DFT results

When Ti2(CN2)N2 in P-3m1 is calculated with HSE06, the calculated band-gap energy is 1.83 eV.
We ran GW (G0W0 from r²SCAN) on Rb₂NiCl₆ in Fm3̄m (start: r²SCAN) and found that its calculated band-gap energy is 2.56 eV.
We ran r2SCAN on HfZr₃Fe₈ in R3m and found that its calculated band-gap energy is 0.00 eV.
We ran HSE06 on TlF in Pbcm and found that its calculated band-gap energy is 3.58 eV.
When Hg₂MoO₄ in Cmcm is calculated with G0W0 with spin-orbit coupling, the calculated band-gap energy is 3.83 eV.
When CsClO₂ in Cmcm is calculated with GW (G0W0 from r²SCAN), the calculated band-gap energy is 6.06 eV.
When Ba₂FeNbO₆ in P4/mmm is calculated with HSE06, the calculated band-gap energy is 3.09 eV.
We ran HSE06 on rock salt MnS and found that its calculated band-gap energy is 2.94 eV.
When InGe₂Cl₆F in P6̄m2 is calculated with HSE06, the calculated band-gap energy is 2.37 eV.
We ran DD-r²SCANH with spin-orbit coupling on KCuS in Pnma and found that its calculated band-gap energy is 4.14 eV.
When RbF₃ in Pnnm is calculated with HSE06, the calculated band-gap energy is 4.40 eV.
We ran HSE06 on sulvanite-type Cu₃TaSe₄ in P4̄3m and found that its calculated band-gap energy is 2.47 eV. Measurements on it find a band gap of 2.43 eV (powder, optical absorption).
We ran r2SCAN on VO₂F in Cc and found that its calculated band-gap energy is 1.87 eV.
When SiN in Cmc2₁ (start: r²SCAN) is calculated with GW (G0W0 from r²SCAN), the calculated band-gap energy is 3.21 eV.
When Dy2NiAs2 in R-3m is calculated with r2SCAN (remark: 4f levels left out), the calculated band-gap energy is 0.00 eV.
We ran r²SCAN+D4 on ScGaBr₆ in P312 and found that its calculated band-gap energy is 2.56 eV.
When zinc blende CdS in F4̄3m is calculated with HSE06, the calculated band-gap energy is 2.11 eV. When it is measured, the band gap is 2.42 eV (sphalerite, 298 K).
We ran r2SCAN on CaPdH in P2₁3 and found that its calculated band-gap energy is 0.00 eV.
We ran HSE06 on Hg2SbF7 in P2/m and found that its calculated band-gap energy is 2.72 eV.
We ran G0W0 with spin-orbit coupling on Ba₂SbCl in R3̄m and found that its calculated band-gap energy is 1.69 eV.
When Rb₂ZnSiTe₄ in I4̄2m is calculated with HSE06, the calculated band-gap energy is 1.87 eV.
We ran evGW0 on antifluorite Na₂S and found that its calculated band-gap energy is 4.80 eV.
We ran HSE06 on Bi₂Be₂O₅ in C2/c and found that its calculated band-gap energy is 3.47 eV.
When LaGeBi in Cmcm is calculated with PBE, the calculated band-gap energy is 0.00 eV.